Simulation summary

## V2MgO4 (space group I41/amd), at 10 GPa
SCAN results
largest on-site spin moment: 1.730 Bohr magnetons
measured: V2MgO4 (I41/amd) at ambient pressure: ordered moment = 0.7 μB (for V, neutron diffraction)

## SrSi4O9 (space group P-6c2)
r2SCAN results
Debye temperature from elastic constants: 695.9 K

## Ir3MnNb2 (space group Cmmm), spin spiral, turn angle 120°
PBEsol results
atomic volume: 14.5 A^3/atom

## Co2NiAl3 (space group P3m1)
PBEsol results
DOS within ~0.2 eV of E_F: 0.847 states/eV per atom
spin polarization near E_F: -42.57 %
largest on-site spin moment: 1.744 Bohr magnetons
magnetocrystalline anisotropy K per atom (K > 0 for an easy axis): 0.031 meV per atom
MCA energy density (+ easy axis, − easy plane): 0.388 MJ/m³
orbital magnetic moment of the most magnetic element: 0.085 Bohr magnetons

## Co8Ir (space group I4/mmm)
SOGGA results
magnetic moment: 1.45 μB/atom

## In2PSb (space group P-4m2), at 6 GPa
vdW-DF3-opt2 results
atomic volume: 22.5 A^3/atom

## BiPd9Fe2 (space group P4/mmm)
PBEsol results
magnetic moment: 0.75 μB/atom

## Mo3NbSe6Te2 (space group P3m1), (0001) biaxial strain, ε = -1.6%
r2SCAN+D3(BJ) results
remark: doubtful: the average over energy may be far from the value at the Fermi level itself, and can even change the other way
DOS within ~0.4 eV of E_F: 0.283 states/eV per atom

## Al2Ga6Se5S3 (space group P3m1), at 4 GPa
GW (G₀W₀@r2SCAN) results
theoretical smallest direct gap: 2.791 eV

## chalcopyrite GaCuTe2, -1.5% uniaxial strain parallel to [100]
PET-OMat-S (machine-learned potential) results
strain energy: 0.803 meV per atom
stress along the uniaxial loading direction (positive for tension): -0.596 GPa

## LiBr (space group P63mc), at 3 GPa
PBEsol results
electron band mass: 0.39 m_e

## Cs3RbBr4 (space group Im-3m), on the lattice of Cs3RbCl4
PBEsol results
average distance from each atom to its closest neighbor: 3.494 Å
average Br-site bond length (8 nearest neighbors): 3.494 Å